Relaxed structures from a DFT study of vanadium (V, which isn't a vacancy) on Sb's site in Sb2S3 (Pnma)

They can include metastable forms and reference structures, such as a clean host or a free molecule. Learned potentials proposed many of the starting structures, and made any amorphous part.

A periodic cell (S36Sb23V, charge +2), relaxed in r2SCAN+rVV10:
60
Lattice="0 0 -11.2231 0 -11.4668 0 -11.522 0 0" pbc="T T T"
Sb -7.733 -10.266 -11.219
Sb -5.761 -6.954 -10.556
Sb -9.564 -6.826 -10.401
Sb -1.944 -6.83 -10.37
S -9.613 -1.405 -10.177
S -5.789 -1.437 -10.2
S -1.953 -1.42 -10.176
S -9.872 -9.254 -9.789
S -1.641 -9.26 -9.781
S -5.772 -9.229 -9.525
Sb -7.703 -2.527 -8.927
Sb -3.853 -2.536 -8.927
Sb -0.011 -2.517 -8.936
S -7.755 -6.36 -8.697
S -3.779 -6.378 -8.679
S 0 -6.252 -8.644
S -7.682 -0.545 -7.363
S -3.857 -0.548 -7.367
S -0.01 -0.534 -7.362
Sb -11.513 -8.339 -7.177
Sb -7.691 -8.401 -7.149
Sb -3.836 -8.425 -7.138
S -9.595 -3.475 -6.608
S -5.761 -3.474 -6.594
S -1.927 -3.475 -6.612
S -5.758 -7.274 -6.011
S -9.591 -7.25 -5.885
S -1.914 -7.278 -5.878
Sb -9.612 -1.216 -5.639
Sb -5.768 -1.216 -5.616
Sb -1.929 -1.215 -5.639
Sb -7.676 -4.56 -4.852
Sb -3.829 -4.562 -4.851
Sb -11.512 -4.554 -4.837
S -0.009 -10.058 -4.597
S -7.717 -10.054 -4.479
S -3.836 -10.062 -4.505
S -0.004 -2.298 -3.858
S -7.666 -2.318 -3.842
S -3.859 -2.318 -3.846
Sb -9.639 -8.873 -3.402
Sb -1.91 -8.877 -3.424
Sb -5.768 -8.926 -3.193
S -5.753 -5.273 -3.101
S -9.595 -5.194 -3.094
S -1.911 -5.197 -3.093
S -5.758 -10.951 -1.72
S -9.902 -10.72 -1.566
S -1.635 -10.717 -1.553
Sb -5.746 -3.286 -1.57
Sb -9.581 -3.184 -1.561
Sb -1.908 -3.187 -1.556
S -0.012 -7.786 -1.262
S -7.667 -7.981 -0.99
S -3.864 -7.992 -0.994
V -0.002 -9.647 -0.3
S -11.498 -4.251 -0.278
S -7.693 -4.345 -0.278
S -3.786 -4.348 -0.275
Sb -3.793 -10.27 0

A periodic cell (S36Sb23V, atomic moments summing to 1.8 μB), relaxed in r2SCAN+rVV10 with forces of up to 0.25 eV/Å left:
60
Lattice="0 0 -11.2231 0 -11.4668 0 -11.522 0 0" pbc="T T T"
Sb -9.648 -6.891 -10.599
Sb -1.861 -6.897 -10.591
Sb -5.756 -6.943 -10.449
S -5.796 -1.454 -10.162
S -9.651 -1.411 -10.165
S -1.944 -1.429 -10.159
S -9.784 -9.239 -9.705
S -1.706 -9.241 -9.703
S -5.766 -9.21 -9.475
Sb -3.858 -2.553 -8.905
Sb -7.723 -2.543 -8.913
Sb -0.025 -2.544 -8.901
S -11.514 -6.264 -8.774
S -7.721 -6.318 -8.745
S -3.795 -6.338 -8.744
S -7.703 -0.539 -7.374
S -3.859 -0.542 -7.375
S -0.017 -0.53 -7.369
Sb -11.505 -8.25 -7.19
Sb -7.688 -8.297 -7.208
Sb -3.813 -8.314 -7.191
S -9.611 -3.45 -6.597
S -5.772 -3.451 -6.612
S -1.927 -3.452 -6.603
S -5.743 -7.256 -5.959
S -9.592 -7.167 -5.931
S -1.895 -7.17 -5.94
Sb -9.623 -1.178 -5.626
Sb -5.782 -1.185 -5.626
Sb -1.942 -1.181 -5.627
Sb -7.683 -4.557 -4.847
Sb -3.834 -4.559 -4.843
Sb -11.519 -4.55 -4.838
S -0.012 -10.022 -4.56
S -7.73 -10.078 -4.489
S -3.801 -10.081 -4.492
S -7.684 -2.294 -3.868
S -3.858 -2.293 -3.871
S -0.011 -2.284 -3.856
Sb -5.77 -9.005 -3.251
Sb -9.643 -8.926 -3.253
Sb -1.898 -8.928 -3.253
S -9.598 -5.18 -3.089
S -5.759 -5.217 -3.097
S -1.922 -5.179 -3.088
S -5.747 -10.985 -1.723
S -9.814 -10.853 -1.607
S -1.701 -10.847 -1.586
Sb -9.582 -3.154 -1.573
Sb -5.751 -3.202 -1.568
Sb -1.919 -3.153 -1.567
S -11.512 -7.854 -1.101
S -7.673 -8.045 -1.027
S -3.845 -8.042 -1.019
S -7.675 -4.297 -0.31
S -3.816 -4.297 -0.307
S -11.507 -4.237 -0.305
V -11.496 -9.955 -0.08
Sb -7.75 -10.298 -0.008
Sb -3.746 -10.294 -0.003

A periodic cell (S36Sb23V, charge -2, atomic moments summing to 3 μB), relaxed in r2SCAN+rVV10 with forces of up to 0.10 eV/Å left:
60
Lattice="0 0 -11.2231 0 -11.4668 0 -11.522 0 0" pbc="T T T"
Sb -1.722 -6.968 -10.671
Sb -9.527 -6.921 -10.636
S -10.375 -0.956 -10.56
Sb -5.617 -6.948 -10.412
S -5.852 -1.475 -10.07
S -2.186 -1.469 -10.091
S -1.65 -9.286 -9.707
S -9.59 -9.197 -9.666
S -5.672 -9.196 -9.428
Sb -0.091 -2.394 -9.074
Sb -3.999 -2.663 -8.865
Sb -7.756 -2.613 -8.9
S -11.436 -6.276 -8.829
S -7.595 -6.263 -8.753
S -3.693 -6.33 -8.743
Sb -7.574 -8.273 -7.277
S -7.765 -0.607 -7.324
S -3.937 -0.627 -7.298
S -0.089 -0.525 -7.299
Sb -3.729 -8.305 -7.218
Sb -11.417 -8.229 -7.231
S -9.668 -3.504 -6.472
S -5.831 -3.502 -6.468
S -1.98 -3.502 -6.499
S -5.641 -7.255 -5.962
S -1.808 -7.17 -5.953
S -9.508 -7.146 -5.985
Sb -9.696 -1.193 -5.599
Sb -2.023 -1.213 -5.583
Sb -5.859 -1.217 -5.534
Sb -3.943 -4.595 -4.78
Sb -0.091 -4.585 -4.756
Sb -7.812 -4.593 -4.745
S -11.435 -10.003 -4.551
S -7.621 -10.016 -4.602
S -3.72 -10.083 -4.537
S -7.749 -2.32 -3.764
S -3.912 -2.328 -3.778
S -0.077 -2.315 -3.759
Sb -5.673 -9.046 -3.263
Sb -9.507 -8.899 -3.311
Sb -1.825 -9.002 -3.213
S -9.668 -5.173 -2.989
S -5.821 -5.237 -2.985
S -1.995 -5.21 -2.991
S -5.689 -11.044 -1.798
S -9.567 -10.862 -1.778
S -1.669 -10.963 -1.642
Sb -5.822 -3.187 -1.526
Sb -2 -3.161 -1.535
Sb -9.706 -3.05 -1.543
S -11.411 -7.92 -1.094
S -7.553 -8.06 -1.046
S -3.758 -8.096 -1.035
S -7.768 -4.198 -0.257
S -0.047 -4.219 -0.258
S -3.895 -4.29 -0.233
Sb -7.684 -10.338 -0.092
V -11.331 -10.184 -0.075
Sb -3.589 -10.352 -0.017

A periodic cell (S36Sb23V, charge -4, atomic moments summing to 1.7 μB), relaxed in r2SCAN+rVV10 with forces of up to 0.12 eV/Å left:
60
Lattice="0 0 -11.2231 0 -11.4668 0 -11.522 0 0" pbc="T T T"
S -10.647 -0.855 -10.883
Sb -9.505 -6.92 -10.688
Sb -1.742 -7.068 -10.619
Sb -5.63 -7.062 -10.446
S -2.323 -1.451 -10.14
S -9.692 -9.293 -10.021
S -6.046 -1.482 -10.03
S -1.629 -9.424 -9.82
S -5.766 -9.327 -9.576
Sb -4.085 -2.643 -8.973
Sb -11.064 -2.348 -9.008
S -11.317 -6.435 -8.866
S -7.77 -6.439 -8.849
S -3.707 -6.408 -8.784
Sb -7.954 -2.739 -8.692
S -7.774 -0.651 -7.277
S -3.928 -0.661 -7.267
S -11.408 -0.516 -7.291
Sb -10.967 -8.449 -7.226
Sb -8.009 -8.409 -7.126
Sb -3.742 -8.192 -6.925
S -1.913 -3.538 -6.461
S -5.806 -3.536 -6.353
S -9.607 -3.474 -6.329
S -5.541 -7.05 -5.767
S -9.532 -6.928 -5.823
S -1.922 -7.065 -5.749
Sb -5.743 -1.25 -5.469
Sb -2.043 -1.283 -5.524
Sb -9.636 -1.125 -5.524
S -7.687 -9.94 -4.666
Sb -3.89 -4.708 -4.703
Sb -7.747 -4.576 -4.672
S -3.74 -10.067 -4.61
S -11.437 -9.913 -4.648
Sb -0.172 -4.584 -4.632
S -3.845 -2.256 -3.759
S -0.068 -2.289 -3.696
S -7.67 -2.326 -3.622
Sb -5.677 -8.933 -3.366
Sb -1.845 -8.821 -3.407
Sb -9.541 -8.81 -3.306
S -9.646 -5.2 -2.918
S -5.753 -5.209 -2.879
S -1.98 -5.129 -2.865
S -5.708 -11.029 -1.963
S -9.612 -10.861 -1.951
S -1.714 -10.913 -1.814
Sb -9.68 -3.093 -1.59
Sb -5.808 -3.134 -1.449
S -11.514 -7.964 -1.293
S -7.529 -8.093 -1.201
Sb -1.97 -2.997 -1.248
S -3.769 -8.064 -1.085
V -11.388 -10.174 -0.326
Sb -7.616 -10.377 -0.217
S -3.869 -4.294 -0.157
S -11.512 -4.209 -0.183
S -7.748 -4.171 -0.208
Sb -3.602 -10.398 -0.12

A periodic cell (S36Sb23V, charge -3, atomic moments summing to 2.5 μB), relaxed in r2SCAN+rVV10:
60
Lattice="0 0 -11.2231 0 -11.4668 0 -11.522 0 0" pbc="T T T"
S -10.445 -0.892 -10.785
Sb -1.777 -6.968 -10.707
Sb -9.561 -6.913 -10.657
Sb -5.645 -6.984 -10.465
S -2.295 -1.436 -10.21
S -6.046 -1.508 -10.056
S -1.677 -9.295 -9.753
S -9.646 -9.202 -9.716
S -5.716 -9.21 -9.441
Sb -4.061 -2.62 -9.017
Sb -11.015 -2.46 -9.046
S -11.463 -6.285 -8.853
S -7.646 -6.292 -8.79
S -3.72 -6.344 -8.779
Sb -7.941 -2.812 -8.687
Sb -7.593 -8.292 -7.298
S -7.786 -0.691 -7.308
S -11.418 -0.596 -7.293
S -3.914 -0.633 -7.323
Sb -3.756 -8.307 -7.246
Sb -11.438 -8.233 -7.249
S -1.934 -3.549 -6.482
S -5.781 -3.545 -6.389
S -9.589 -3.522 -6.328
S -5.667 -7.239 -6.007
S -1.834 -7.16 -5.985
S -9.527 -7.134 -6.027
Sb -1.979 -1.266 -5.63
Sb -5.767 -1.251 -5.537
Sb -9.632 -1.174 -5.512
Sb -7.738 -4.612 -4.667
Sb -3.858 -4.591 -4.685
S -3.748 -10.057 -4.565
S -11.464 -9.955 -4.583
S -7.652 -9.986 -4.647
Sb -0.125 -4.612 -4.636
S -3.857 -2.28 -3.77
S -7.656 -2.35 -3.664
S -0.068 -2.304 -3.731
Sb -9.525 -8.833 -3.371
Sb -5.697 -9.052 -3.268
Sb -1.863 -8.945 -3.247
S -9.649 -5.199 -2.942
S -5.745 -5.215 -2.897
S -1.976 -5.152 -2.897
S -9.603 -10.808 -1.861
S -5.737 -11.06 -1.839
S -1.707 -10.928 -1.695
Sb -9.702 -3.04 -1.572
Sb -5.836 -3.137 -1.446
Sb -1.983 -3.002 -1.276
S -7.578 -8.053 -1.071
S -3.792 -8.083 -1.069
S -11.457 -7.883 -1.15
S -3.872 -4.299 -0.181
S -11.508 -4.218 -0.219
S -7.782 -4.178 -0.225
Sb -7.757 -10.358 -0.132
V -11.379 -10.141 -0.148
Sb -3.602 -10.405 -0.029

A periodic cell (S36Sb23V, charge -1, atomic moments summing to 2.5 μB), relaxed in r2SCAN+rVV10 with forces of up to 0.18 eV/Å left:
60
Lattice="0 0 -11.2231 0 -11.4668 0 -11.522 0 0" pbc="T T T"
Sb -9.647 -6.907 -10.632
Sb -1.855 -6.913 -10.619
Sb -5.747 -6.921 -10.398
S -9.654 -1.415 -10.161
S -1.948 -1.436 -10.151
S -5.795 -1.46 -10.146
S -9.719 -9.207 -9.662
S -1.774 -9.211 -9.658
S -5.759 -9.167 -9.419
Sb -7.722 -2.55 -8.909
Sb -3.871 -2.565 -8.896
Sb -0.031 -2.548 -8.907
S -11.509 -6.243 -8.8
S -7.701 -6.253 -8.731
S -3.805 -6.264 -8.725
S -7.711 -0.536 -7.38
S -3.856 -0.54 -7.38
S -0.02 -0.54 -7.366
Sb -3.822 -8.262 -7.223
Sb -11.501 -8.207 -7.218
Sb -7.666 -8.247 -7.238
S -9.617 -3.443 -6.588
S -5.776 -3.441 -6.617
S -1.922 -3.444 -6.593
S -9.587 -7.154 -5.937
S -5.738 -7.243 -5.932
S -1.89 -7.155 -5.943
Sb -9.624 -1.163 -5.617
Sb -5.787 -1.173 -5.63
Sb -1.953 -1.165 -5.619
Sb -7.687 -4.573 -4.845
Sb -3.836 -4.573 -4.842
Sb 0.001 -4.567 -4.836
S -7.714 -10.067 -4.542
S -3.813 -10.074 -4.544
S -0.009 -10.044 -4.547
S -7.679 -2.298 -3.877
S -3.866 -2.295 -3.885
S -0.012 -2.292 -3.854
Sb -9.616 -8.994 -3.239
Sb -5.768 -9.047 -3.244
Sb -1.921 -8.998 -3.243
S -9.59 -5.174 -3.084
S -5.758 -5.203 -3.088
S -1.934 -5.17 -3.083
S -5.748 -11.024 -1.759
S -9.726 -10.921 -1.636
S -1.784 -10.921 -1.625
Sb -5.751 -3.176 -1.562
Sb -9.579 -3.132 -1.583
Sb -1.923 -3.131 -1.572
S -11.513 -7.875 -1.071
S -7.658 -8.062 -1.026
S -3.851 -8.062 -1.013
S -7.67 -4.264 -0.312
S -3.822 -4.268 -0.308
S -11.508 -4.208 -0.319
Sb -7.784 -10.32 -0.017
Sb -3.725 -10.323 -0.013
V -11.509 -10.074 -0.033

A periodic cell (S36Sb23V, charge +1, atomic moments summing to 0.9 μB), relaxed in r2SCAN+rVV10 with forces of up to 0.10 eV/Å left:
60
Lattice="0 0 -11.2231 0 -11.4668 0 -11.522 0 0" pbc="T T T"
Sb -5.755 -6.977 -10.542
Sb -9.559 -6.83 -10.404
Sb -1.948 -6.838 -10.39
S -9.619 -1.396 -10.171
S -5.785 -1.447 -10.184
S -1.954 -1.415 -10.167
S -9.846 -9.234 -9.76
S -1.673 -9.238 -9.753
S -5.768 -9.183 -9.443
Sb -3.855 -2.554 -8.93
Sb -7.707 -2.54 -8.938
Sb -0.015 -2.519 -8.933
S -7.763 -6.306 -8.697
S -3.76 -6.323 -8.686
S 0.001 -6.237 -8.672
S -7.688 -0.551 -7.371
S -3.856 -0.558 -7.371
S -0.009 -0.532 -7.364
Sb -7.684 -8.36 -7.188
Sb -3.835 -8.377 -7.18
Sb -11.509 -8.297 -7.166
S -9.598 -3.474 -6.598
S -5.763 -3.474 -6.597
S -1.924 -3.474 -6.603
S -5.754 -7.25 -6.022
S -9.59 -7.217 -5.886
S -1.908 -7.242 -5.881
Sb -9.612 -1.207 -5.637
Sb -5.771 -1.21 -5.628
Sb -1.933 -1.208 -5.638
Sb -11.517 -4.553 -4.833
Sb -7.678 -4.56 -4.845
Sb -3.832 -4.563 -4.844
S -0.012 -10.041 -4.592
S -7.713 -10.06 -4.525
S -3.836 -10.072 -4.534
S -3.857 -2.307 -3.858
S -0.004 -2.294 -3.853
S -7.669 -2.309 -3.85
Sb -9.618 -8.905 -3.383
Sb -1.928 -8.909 -3.391
Sb -5.767 -8.98 -3.2
S -5.751 -5.259 -3.092
S -9.595 -5.179 -3.087
S -1.916 -5.181 -3.085
S -5.762 -10.981 -1.745
S -9.854 -10.756 -1.59
S -1.677 -10.763 -1.579
Sb -5.746 -3.251 -1.577
Sb -9.58 -3.153 -1.576
Sb -1.911 -3.157 -1.565
S -0.003 -7.768 -1.281
S -7.651 -7.998 -0.982
S -3.878 -8.01 -0.988
V -0.002 -9.638 -0.286
S -7.688 -4.315 -0.294
S -3.793 -4.317 -0.289
S -11.498 -4.223 -0.291
Sb -7.786 -10.289 -0.004
Sb -3.745 -10.298 -0.011

A periodic cell (S36Sb23V, charge +2), relaxed in r2SCAN+rVV10 with forces of up to 0.14 eV/Å left:
60
Lattice="0 0 -11.2231 0 -11.4668 0 -11.522 0 0" pbc="T T T"
Sb -11.52 -10.261 -11.166
Sb -7.597 -10.327 -11.219
Sb -3.905 -10.317 -11.195
Sb -9.509 -6.842 -10.478
Sb -2.029 -6.823 -10.469
Sb -5.766 -6.825 -10.34
S -9.626 -1.417 -10.218
S -5.793 -1.448 -10.214
S -1.957 -1.429 -10.215
S -5.754 -9.106 -9.331
S -9.872 -8.954 -9.159
S -1.64 -8.94 -9.144
Sb -7.716 -2.513 -8.928
Sb -3.857 -2.52 -8.923
Sb -0.025 -2.473 -8.938
S -11.491 -5.922 -8.663
S -7.698 -6.23 -8.604
S -3.829 -6.219 -8.602
V -11.516 -7.798 -7.686
S -7.701 -0.513 -7.389
S -3.86 -0.516 -7.394
S -0.015 -0.476 -7.388
Sb -7.745 -8.394 -7.3
Sb -3.773 -8.379 -7.292
S -5.771 -3.451 -6.669
S -9.607 -3.442 -6.669
S -1.929 -3.441 -6.683
S -1.607 -7.523 -6.171
S -9.905 -7.611 -6.137
S -5.747 -7.328 -5.928
Sb -9.628 -1.192 -5.662
Sb -1.933 -1.196 -5.673
Sb -5.782 -1.206 -5.639
Sb -11.52 -4.615 -4.901
Sb -7.688 -4.586 -4.948
Sb -3.84 -4.584 -4.941
S -7.685 -10.03 -4.5
S -3.847 -10.025 -4.52
S 0 -10.214 -4.314
S -0.013 -2.358 -3.911
S -7.679 -2.348 -3.914
S -3.866 -2.347 -3.912
Sb -5.765 -8.72 -3.567
Sb -9.644 -8.965 -3.23
Sb -1.878 -8.974 -3.245
S -9.599 -5.267 -3.18
S -5.764 -5.26 -3.187
S -1.923 -5.266 -3.18
S -5.742 -10.825 -1.663
Sb -9.598 -3.248 -1.65
Sb -1.91 -3.25 -1.651
S -9.547 -10.931 -1.648
S -1.984 -10.916 -1.645
Sb -5.755 -3.298 -1.615
S -11.518 -7.997 -0.934
S -7.711 -7.971 -0.82
S -3.802 -7.958 -0.79
S -11.51 -4.303 -0.384
S -7.699 -4.36 -0.325
S -3.799 -4.372 -0.331

A periodic cell (S36Sb23V, atomic moments summing to 1.8 μB), relaxed in r2SCAN+rVV10 with forces of up to 0.25 eV/Å left:
60
Lattice="0 0 -11.2231 0 -11.4668 0 -11.522 0 0" pbc="T T T"
Sb -7.609 -10.265 -11.218
Sb -11.493 -10.222 -11.175
Sb -5.737 -6.883 -10.418
Sb -9.568 -6.794 -10.413
Sb -1.92 -6.832 -10.34
S -5.796 -1.456 -10.207
S -9.632 -1.437 -10.212
S -1.963 -1.44 -10.209
S -5.759 -9.145 -9.433
S -9.769 -8.989 -9.247
S -1.706 -9.025 -9.16
Sb -3.862 -2.552 -8.951
Sb -7.726 -2.547 -8.944
Sb -0.028 -2.52 -8.946
S -11.482 -6.045 -8.702
S -7.67 -6.224 -8.618
S -3.848 -6.226 -8.61
V -11.517 -8.045 -7.563
S -7.701 -0.539 -7.413
S -3.867 -0.545 -7.412
S -0.021 -0.498 -7.412
Sb -7.731 -8.32 -7.209
Sb -3.743 -8.301 -7.138
S -5.778 -3.471 -6.661
S -1.929 -3.455 -6.672
S -9.615 -3.449 -6.676
S -9.782 -7.547 -6.007
S -1.758 -7.375 -5.988
S -5.758 -7.246 -5.835
Sb -9.641 -1.196 -5.672
Sb -5.79 -1.207 -5.671
Sb -1.944 -1.2 -5.671
Sb -7.675 -4.606 -4.924
Sb -3.849 -4.602 -4.921
Sb -0.017 -4.63 -4.915
S -7.671 -10.081 -4.488
S -3.879 -10.071 -4.512
S -0.018 -10.18 -4.442
S -7.702 -2.338 -3.931
S -3.85 -2.33 -3.934
S -0.012 -2.349 -3.937
Sb -5.778 -8.816 -3.449
Sb -9.654 -8.966 -3.297
Sb -1.898 -8.956 -3.324
S -9.607 -5.247 -3.166
S -5.766 -5.206 -3.157
S -1.923 -5.228 -3.16
S -9.578 -10.927 -1.686
S -5.74 -10.878 -1.678
S -1.949 -10.91 -1.692
Sb -9.598 -3.216 -1.663
Sb -5.753 -3.201 -1.615
Sb -1.915 -3.197 -1.648
S -7.697 -7.987 -0.909
S -3.784 -7.973 -0.863
S 0.001 -7.973 -0.941
S -11.52 -4.27 -0.38
S -7.673 -4.299 -0.364
S -3.823 -4.306 -0.36
Sb -3.874 -10.28 -0.007

A periodic cell (S36Sb23V, charge -2, atomic moments summing to 1.8 μB), relaxed in r2SCAN+rVV10 with forces of up to 0.15 eV/Å left:
60
Lattice="0 0 -11.2231 0 -11.4668 0 -11.522 0 0" pbc="T T T"
Sb -7.512 -10.26 -11.176
Sb -5.694 -6.96 -10.305
S -9.659 -1.578 -10.263
Sb -1.885 -6.868 -10.153
S -1.969 -1.619 -10.213
S -5.811 -1.524 -10.204
Sb -9.632 -6.85 -10.143
S -5.731 -9.236 -9.318
S -1.738 -9.049 -9.021
Sb -0.033 -2.8 -9.034
Sb -7.727 -2.606 -8.956
S -9.733 -9.035 -8.944
Sb -3.893 -2.671 -8.939
S -3.863 -6.258 -8.465
S -11.498 -6.144 -8.496
S -7.616 -6.238 -8.449
S -11.515 -0.758 -7.585
S -7.726 -0.562 -7.472
S -3.86 -0.587 -7.485
V -0.007 -8.243 -7.254
Sb -7.823 -8.348 -7.111
Sb -3.804 -8.396 -7.01
S -9.6 -3.495 -6.666
S -5.786 -3.466 -6.656
S -1.942 -3.543 -6.724
S -1.776 -7.168 -5.871
S -9.738 -7.363 -5.839
Sb -9.597 -1.195 -5.753
Sb -1.855 -1.197 -5.824
S -0.365 -10.096 -5.711
S -5.712 -7.215 -5.746
Sb -5.688 -1.155 -5.649
Sb -7.705 -4.598 -4.945
Sb -3.901 -4.588 -4.946
Sb -0.04 -4.593 -4.906
S -4.088 -10.149 -4.66
S -7.84 -10.009 -4.408
S -3.873 -2.301 -3.958
Sb -1.213 -8.73 -3.879
S -7.725 -2.323 -3.948
S -0.038 -2.308 -3.941
Sb -5.797 -8.826 -3.587
Sb -9.66 -8.585 -3.17
S -9.621 -5.214 -3.171
S -5.782 -5.198 -3.157
S -1.958 -5.22 -3.168
S -1.799 -10.85 -1.762
S -9.718 -10.779 -1.805
S -5.684 -10.884 -1.636
Sb -9.587 -3.207 -1.63
Sb -5.761 -3.217 -1.614
Sb -1.927 -3.219 -1.636
S -3.749 -7.948 -0.775
S -7.65 -7.978 -0.742
S -11.463 -7.92 -0.683
S -11.516 -4.363 -0.434
S -7.676 -4.361 -0.383
S -3.852 -4.354 -0.373
Sb -3.715 -10.287 -0.095
Sb -0.001 -10.311 -0.068

A periodic cell (S36Sb23V, charge -2, atomic moments summing to 3 μB), relaxed in r2SCAN+rVV10 with forces of up to 0.13 eV/Å left:
60
Lattice="0 0 -11.2231 0 -11.4668 0 -11.522 0 0" pbc="T T T"
Sb -5.747 -6.975 -10.447
Sb -9.662 -6.852 -10.21
Sb -1.844 -6.866 -10.2
S -9.626 -1.531 -10.194
S -5.794 -1.492 -10.184
S -1.96 -1.542 -10.185
S -5.778 -9.216 -9.45
S -9.709 -9.022 -8.996
S -1.783 -9.044 -9.017
Sb -0.025 -2.672 -8.944
Sb -7.703 -2.602 -8.931
Sb -3.877 -2.615 -8.924
S -7.602 -6.218 -8.534
S -3.92 -6.24 -8.547
S -11.518 -6.132 -8.542
S -0.005 -0.631 -7.465
S -7.692 -0.571 -7.419
S -3.852 -0.574 -7.423
V -11.508 -8.245 -7.277
Sb -7.732 -8.319 -7.207
Sb -3.825 -8.34 -7.177
S -1.927 -3.486 -6.656
S -9.598 -3.491 -6.645
S -5.769 -3.45 -6.616
S -9.63 -7.256 -5.887
S -1.877 -7.254 -5.913
S -5.734 -7.187 -5.753
Sb -9.6 -1.217 -5.684
Sb -1.905 -1.213 -5.692
Sb -5.741 -1.138 -5.635
S -11.512 -10.023 -5.056
Sb -7.662 -4.593 -4.896
Sb -3.876 -4.591 -4.898
Sb -11.519 -4.635 -4.849
S -3.927 -10.099 -4.57
S -7.699 -10.082 -4.524
S -7.696 -2.307 -3.909
S -3.84 -2.302 -3.916
S -0.01 -2.335 -3.911
Sb -1.653 -8.636 -3.753
Sb -9.826 -8.7 -3.702
Sb -5.776 -8.802 -3.604
S -9.594 -5.209 -3.12
S -5.758 -5.186 -3.113
S -1.93 -5.215 -3.122
S -9.729 -10.859 -1.825
S -1.826 -10.848 -1.79
S -5.763 -10.911 -1.732
Sb -9.578 -3.184 -1.584
Sb -5.745 -3.181 -1.57
Sb -1.914 -3.193 -1.587
S -7.761 -7.971 -0.914
S -3.775 -7.971 -0.874
S -11.506 -7.936 -0.689
S -11.503 -4.32 -0.369
S -7.66 -4.321 -0.346
S -3.833 -4.323 -0.341
Sb -7.709 -10.277 -0.168
Sb -3.841 -10.284 -0.128
Sb -0.021 -10.334 -0.112

A periodic cell (S36Sb23V, charge -4, atomic moments summing to 3 μB), relaxed in r2SCAN+rVV10 with forces of up to 0.21 eV/Å left:
60
Lattice="0 0 -11.2231 0 -11.4668 0 -11.522 0 0" pbc="T T T"
Sb -5.711 -7.01 -10.347
Sb -9.616 -6.876 -10.235
Sb -1.855 -6.867 -10.243
S -9.656 -1.621 -10.176
S -5.802 -1.56 -10.149
S -1.982 -1.642 -10.144
S -5.693 -9.206 -9.271
S -1.79 -9.047 -9.079
S -9.723 -9.037 -8.999
Sb -0.055 -2.847 -8.965
Sb -7.721 -2.649 -8.901
Sb -3.895 -2.697 -8.843
S -11.495 -6.144 -8.6
S -7.625 -6.243 -8.494
S -3.846 -6.244 -8.495
S -11.499 -0.756 -7.554
S -7.712 -0.578 -7.458
S -3.853 -0.569 -7.449
V -0.038 -8.263 -7.341
Sb -7.748 -8.374 -7.185
Sb -3.782 -8.362 -7.092
S -1.947 -3.509 -6.684
S -9.592 -3.509 -6.628
S -5.778 -3.442 -6.603
S -9.691 -7.3 -5.916
S -1.811 -7.142 -5.898
S -5.736 -7.237 -5.763
Sb -1.786 -1.08 -5.767
Sb -9.552 -1.19 -5.735
S -0.369 -10.122 -5.642
Sb -5.626 -1.062 -5.579
Sb -3.894 -4.552 -4.959
Sb -7.701 -4.603 -4.873
Sb -0.05 -4.612 -4.84
S -4.054 -10.215 -4.647
S -7.821 -10.088 -4.533
Sb -1.126 -8.564 -3.897
S -7.725 -2.317 -3.89
S -3.872 -2.291 -3.92
S -0.021 -2.298 -3.887
Sb -5.828 -8.921 -3.658
Sb -9.67 -8.338 -3.572
S -9.63 -5.17 -3.1
S -5.77 -5.197 -3.124
S -1.953 -5.192 -3.129
S -5.78 -10.958 -1.658
S -9.655 -10.854 -1.714
S -1.832 -10.919 -1.681
Sb -5.746 -3.211 -1.571
Sb -1.927 -3.176 -1.596
Sb -9.568 -3.088 -1.612
S -7.662 -8.035 -0.764
S -3.8 -8.012 -0.819
S -11.485 -7.969 -0.696
S -11.506 -4.295 -0.414
S -7.682 -4.328 -0.373
S -3.842 -4.357 -0.348
Sb -7.716 -10.367 -0.07
Sb -3.812 -10.329 -0.07
Sb -0.016 -10.365 -0.04

A periodic cell (S36Sb23V, charge -3, atomic moments summing to 2.5 μB), relaxed in r2SCAN+rVV10 with forces of up to 0.20 eV/Å left:
60
Lattice="0 0 -11.2231 0 -11.4668 0 -11.522 0 0" pbc="T T T"
Sb -7.573 -10.261 -11.215
Sb -5.695 -6.981 -10.314
Sb -9.621 -6.825 -10.164
Sb -1.86 -6.841 -10.174
S -9.666 -1.592 -10.25
S -1.973 -1.63 -10.191
S -5.809 -1.54 -10.188
S -5.728 -9.226 -9.294
S -1.759 -9.043 -9.068
S -9.7 -9.025 -8.989
Sb -0.047 -2.825 -9.012
Sb -3.89 -2.686 -8.906
Sb -7.729 -2.607 -8.947
S -3.85 -6.252 -8.456
S -11.481 -6.139 -8.53
S -7.617 -6.225 -8.446
S -11.503 -0.761 -7.583
S -7.729 -0.564 -7.472
S -3.862 -0.587 -7.478
V -0.016 -8.273 -7.298
Sb -7.81 -8.344 -7.128
Sb -3.789 -8.374 -7.025
S -9.6 -3.501 -6.657
S -1.946 -3.545 -6.73
S -5.788 -3.463 -6.65
S -9.699 -7.354 -5.822
S -1.772 -7.194 -5.842
Sb -1.826 -1.133 -5.814
S -5.713 -7.228 -5.739
Sb -9.594 -1.185 -5.743
S -0.394 -10.18 -5.643
Sb -5.672 -1.137 -5.626
Sb -3.898 -4.591 -4.955
Sb -7.712 -4.604 -4.939
Sb -0.055 -4.593 -4.921
S -4.096 -10.19 -4.668
S -7.853 -10.059 -4.433
S -3.884 -2.309 -3.952
Sb -1.201 -8.727 -3.866
S -7.727 -2.329 -3.937
S -0.035 -2.308 -3.931
Sb -5.815 -8.877 -3.604
Sb -9.655 -8.499 -3.321
S -9.632 -5.201 -3.168
S -5.78 -5.204 -3.152
S -1.959 -5.203 -3.166
S -9.686 -10.723 -1.782
S -1.804 -10.873 -1.693
S -5.712 -10.908 -1.64
Sb -9.579 -3.186 -1.635
Sb -5.76 -3.221 -1.611
Sb -1.935 -3.204 -1.628
S -7.626 -7.968 -0.762
S -3.768 -7.968 -0.779
S -11.471 -7.899 -0.676
S -7.678 -4.361 -0.386
S -3.852 -4.356 -0.369
S -11.517 -4.34 -0.439
Sb -3.746 -10.298 -0.068
Sb -11.506 -10.287 -0.039
